1. rhombohedral LaGaO3 [R-3c], H substituting for O, 1 in 18: DFT-HSE06 (remark: doubtful: the k-mesh, or the interpolation on it, may be too coarse) computed maximum bandgap in the neighbourhood of the Fermi energy 4.330 eV; vs observed: undoped LaGaO3 (Pnma): band gap 4.4 eV
2. Fr2AsCl5 [I4mm], Te substituting for Cl (site 2 of 2), 1 in 20: DFT-r2SCAN substitution energy 2.82 eV
3. Pb5SnS5Se [No. 156], substitutional bismuth on the tin site, 1 out of 4: WC (remark: doubtful: it includes the strain energy of another functional's geometry) substitution energy 0.43 eV
4. TiRuFeGe [No. 216], substitutional silicon on the germanium site, 1 out of 8: PET-OMat-S (machine-learned potential) substitution energy -0.78 eV